orthorhombic GeBi₂S₂Te₂ [Imm2] by DFT (PBE) → volume 34.0 Å³ per atom
WRuO4 [P-6m2] by PBE+D3(BJ) → formation energy -1.12 eV per atom
YScTaNbO8 [P2] by HSEsol → calculated smallest direct gap 5.406 eV
tetragonal Ba₂PbSn₃O₉ [P4/mmm], under +3.6% shear between [100] and [001] by PET-MAD-S 1.6 (machine-learned potential) → energy relative to the unstrained cell 5.278 meV/atom, shear stress 3.367 GPa
rhombohedral ordered InP₀.₈Sb₀.₂ [R3m], (0001) plane strained biaxially by -2% by DFT (PBEsol) → energy relative to the unstrained cell 8.661 meV/atom, mean in-plane stress, positive in tension -2.604 GPa
monoclinic GeSi₂O₆ [C2] by HSE06@PBE → calculated band gap 6.88 eV
In4Al2P5Sb [Pm] by PET-OMAD-S (machine-learned potential) → shear modulus (Hill average) 29.54 GPa, Young's modulus (Hill average) 76.86 GPa
Li2Ni2CS [P4mm] by DFT (PBEsol) → formation energy -0.24 eV per atom
monoclinic In₃BN₄ [Cm] by DFT (PBE) → calculated band gap 0.00 eV
HfTiSi4 [F222] by DFT (PBE) → lattice constant a 4.941 Å, lattice constant b 8.472 Å, lattice constant c 8.752 Å, density 6.141 g/cm³, mean distance to the nearest neighbour 2.594 Å, shortest distance from Si to its first shell of neighbours 2.577 Å
monoclinic ordered Mg₀.₂Zn₀.₈O [Cm], (100) plane strained biaxially by +1% by DFT (PBEsol) → calculated band gap 1.01 eV; vs lab value: Mg0.2Zn0.8O (wurtzite, P63mc): band gap = 3.58 eV (film, 300 K, UV-Vis transmittance and reflectance)
monoclinic As₄SeO [Pc] by PBEsol+D3(BJ) → density of states within about 0.4 eV of the Fermi level 0.338 states/eV per atom
tetragonal BaPbHf₂O₆ [P4/mmm] by MACE-MPA-0 (machine-learned potential) → shear modulus (Hill average) 90.05 GPa, Young's modulus (Hill average) 229.2 GPa, elastic constant C11 308.9 GPa, elastic constant C12 101.7 GPa, elastic constant C13 96.03 GPa, elastic constant C33 309.0 GPa
BaSi [Cmcm], at 1 GPa by DFT (r2SCAN) → volume 31.0 Å³ per atom; vs lab value: BaSi (Cmcm) at ambient pressure: volume = 30.97 Å³/atom (diffraction)
trigonal Co₂Ag₃Cu₁₁ [P3m1], uniaxially strained by -1.6% along [0001] by EAM (force field) → volume 13.0 Å³ per atom
GaN (gallium nitride), (101̄0) plane strained biaxially by +0.8% by GFN1-xTB (tight binding) → lowest optical phonon at the zone centre (negative if imaginary) 97.59 cm⁻¹
MgZnIn4O8 [F-43m], at 9 GPa by DFT (PBE) → volume 12.4 Å³ per atom
cubic Nb₃Sn (niobium-tin) [Pm3̄m], (111) plane strained biaxially by -1.5% by DFT (PBE) → density of states within about 0.2 eV of the Fermi level 1.004 states/eV per atom, mean Fermi velocity 3.043 10⁵ m/s, energy relative to the unstrained cell 8.329 meV/atom, mean in-plane stress, positive in tension -4.551 GPa
tetragonal Sr₂SnTiO₆ [P4mm] by SevenNet-l3i5 (machine-learned potential) → formation energy -2.66 eV per atom
cubic niobium nitride by MACE-MPA-0 (machine-learned potential) → shear modulus (Hill average) 63.72 GPa, Young's modulus (Hill average) 179.8 GPa, elastic constant C11 635.3 GPa, elastic constant C12 184.8 GPa, elastic constant C44 17.07 GPa, Poisson's ratio (Hill average) 0.411; vs lab value: shear modulus = 165 GPa (Voigt average of elastic constants measured by neutron scattering), Young's modulus = 400 GPa (sound velocity), C11 = 608 GPa (295 K, neutron scattering), C12 = 134 GPa (295 K, neutron scattering), C44 = 117 GPa (295 K, neutron scattering), Poisson's ratio = 0.26 (sound velocity)
cubic perovskite strontium zirconate, (111) plane strained biaxially by +3% by WC → electron effective mass 0.47 electron masses
Ga2AsSb [Pmm2], +1.2% biaxial strain in the (100) plane by PBEsol+D3(BJ) → calculated band gap 0.00 eV; vs lab value: unstrained GaAs0.5Sb0.5 (alloy, F-43m): band gap = 0.81 eV
orthorhombic WMoGeSi₃ [Amm2] by DFT (PBE) → volume 14.1 Å³ per atom
CaGd4Pd2Zn [I4/mcm] by PBE+U → magnetic moment 3.90 μB per atom
CdI2, sheet by DFT (PBE) → calculated smallest direct gap 2.647 eV
hexagonal Hf₂Ni₃Si [P6₃/mmc] by DFT (PBE) → lattice constant a 4.981 Å, lattice constant c 7.771 Å
orthorhombic In₄B₄As₃Sb₅ [Pmm2], uniaxially strained by +1.5% along [100] by DFT (r2SCAN) → density of states within about 0.4 eV of the Fermi level 0.144 states/eV per atom, energy relative to the unstrained cell 1.170 meV/atom, uniaxial stress, positive in tension 1.122 GPa
monoclinic TiVO₄ [Cm], uniaxially strained by +1% along [010] by DFT (PBE) → lattice constant a 12.09 Å, lattice constant b 3.790 Å, lattice constant c 6.520 Å, density 3.774 g/cm³, mean distance to the nearest neighbour 1.837 Å, shortest distance from Ti to its first shell of neighbours 1.771 Å
tetragonal RuIr [P4/mmm], (001)-plane biaxial strain: +2.25%, cell clamped out of plane by DFT (PBEsol) → density of states within about 0.2 eV of the Fermi level 0.972 states/eV per atom, mean Fermi velocity 6.537 10⁵ m/s, energy relative to the unstrained cell 34.41 meV/atom, mean in-plane stress, positive in tension 17.10 GPa
tetragonal LaRu₂P₂ [I4/mmm] by DFT (PBEsol) → lattice constant a 4.016 Å, lattice constant c 10.57 Å, density 7.850 g/cm³, mean distance to the nearest neighbour 2.495 Å; vs lab value: a = 4.025, c = 10.662 Å (ThCr2Si2-type tetragonal, powder X-ray diffraction)
monoclinic ordered Sn₀.₅Si₀.₅O₂ [Cc] by DFT (r2SCAN) → shortest distance from Si to its first shell of neighbours 1.606 Å, longest distance from Si to its first shell of neighbours 1.640 Å
orthorhombic ordered Sc₀.₇₅Al₀.₂₅N [Cmmm] by DFT (PBEsol) → density 4.294 g/cm³, mean distance to the nearest neighbour 2.168 Å